crystal, symmetry, functional, remark, result, measured
Ca₃Al₂O₆, R3̄m, HSE06 hybrid DFT, -, calculated band gap 4.70 eV, -
LaPd₄Te₂, P4₂/mnm, r2SCAN meta-GGA, -, plasma energy in r2SCAN 2.48 eV; resistivity at 300 K of a square wire 8 nm wide in r2SCAN 53.6 μΩ cm; phonon-limited resistivity at 77 K by Ziman's formula in r2SCAN 20.04 μΩ cm; Drude lifetime of the electrons at 300 K 8.37 fs; rise of the phonon-limited resistivity with temperature at 300 K in r2SCAN 0.344 % per K; ratio of the highest to the lowest resistivity by direction in r2SCAN 4.67, -
Pd₃Ag₄, Immm, r2SCAN meta-GGA, -, volume 16.2 Å³/atom, -
ZnSc₂S₄ thiospinel(100) surface, -, r2SCAN meta-GGA, -, ionization energy 6.17 eV, -
Y₃AlO₆, Cmc2₁, r2SCANh, without LO-TO splitting, top optical phonon 765 cm-1, -
Ti₃SiC₂ MAX phase, -, r2SCAN meta-GGA, -, density 4.51 g/cm³; energy above competing phases -10 meV/atom; cohesive energy 6.58 eV/atom; states at Fermi level 0.36 per eV per atom, density = 4.53 g/cm³ (ceramic)
kesterite Ag₂ZnSnS₄, -, r2SCAN meta-GGA, -, net moment 0.00 μB/atom, -
V₂Si₂O₇, Fd3̄m, r2SCAN meta-GGA, -, reflectance at 58.4 nm by TDDFT 19.4 %; reflectance at 30.4 nm by TDDFT 1.34 %; depth of absorption at 58.4 nm by TDDFT 5.3 nm; depth of absorption at 30.4 nm by TDDFT 14.2 nm, -
SiSe₂, P3̄m1, HSE06+D3, -, energy of formation -0.44 eV/atom, "SiSe2 (Ibam): formation enthalpy = -180 kJ/mol (298 K, thermochemical tables)"
ordered Sn₀.₈₇₅Si₀.₁₂₅O₂, Immm, r2SCAN meta-GGA, -, volume 11.5 Å³/atom, -
Si₂BP, I4̄2d, an optimally tuned hybrid, -, calculated band gap 0.97 eV, -
ordered Cd₀.₅Zn₀.₅Te₀.₅S₀.₅, R3m, r2SCAN meta-GGA, without spin-orbit coupling, calculated band gap 0.11 eV, -